Calculated properties

DFT (r2SCAN) gives SrMg2GaGe (I4mm) a volume of 23.5 Å³ per atom.
DFT (r2SCAN) predicts that cubic SrTcO3 has a volume of 12.4 Å³ per atom.
r²SCAN+rVV10 gives Sr8Sb5S (I-4) a volume of 33.9 Å³ per atom.
r²SCAN+rVV10 gives YSc3Te2 (C2/m) a volume of 25.8 Å³ per atom.
r²SCAN+U predicts that RbInUBr6 (P-31c) has a volume of 42.5 Å³ per atom.
r²SCAN+U+rVV10 predicts that Cs2CrCl4 (Cmce) has a volume of 31.2 Å³ per atom.
DFT (r2SCAN) gives YPd2Sn (P63/mmc) a volume of 20.1 Å³ per atom. When YPd2Sn (Fm-3m) is measured, the volume is 18.96 Å³/atom (diffraction).
r²SCAN+U gives Cu(VO)2(PO4)2 (P21/c) a volume of 11.4 Å³ per atom.
r²SCAN+U predicts that TbCu(SO4)(OH)3 (Pnma) has a volume of 10.6 Å³ per atom. In experiments on it, the volume is 10.64 Å³/atom (223 K, diffraction).
DFT (r2SCAN) gives Mg4Pt2AgAu (R-3m) a volume of 16.5 Å³ per atom.
DFT (r2SCAN) gives V4FeNi5 (P4/mmm) a volume of 11.5 Å³ per atom.
DFT (r2SCAN) predicts that Y3Pd5Cu2 (P4/mbm) has a volume of 18.0 Å³ per atom.
DFT (r2SCAN) predicts that Y11Zn4Al9 (Cmmm) has a volume of 22.6 Å³ per atom.
DFT (r2SCAN) predicts that TaRh8 (I4/mmm) has a volume of 14.1 Å³ per atom.
DFT (r2SCAN) gives FrSbF6 (R-3) a volume of 19.0 Å³ per atom.
DFT (r2SCAN) predicts that ZrCuP (I4/mmm) has a volume of 15.1 Å³ per atom.
r²SCAN+U+rVV10 predicts that RbAgMoCl6 (P312) has a volume of 30.2 Å³ per atom.
DFT (r2SCAN) predicts that Y3Sc2Zn3 (Immm) has a volume of 23.2 Å³ per atom.
DFT (r2SCAN) predicts that YHf2B6 (P6/mmm) has a volume of 10.6 Å³ per atom.
DFT (r2SCAN) gives Ga4Al5 (Cmmm) a volume of 16.9 Å³ per atom.
DFT (r2SCAN) gives NiPdGe2 (Pmc21) a volume of 14.7 Å³ per atom.
r²SCAN+U predicts that Sr2FeGaO5 (Cmc21) has a volume of 13.2 Å³ per atom.
DFT (r2SCAN) gives Y2O3 (Pbca) a volume of 14.3 Å³ per atom. Experiment gives Y2O3 (Ia-3) a volume of 15.07 Å³/atom (298 K, diffraction).
DFT (r2SCAN) predicts that CaMg4Pd (Pmma) has a volume of 23.5 Å³ per atom.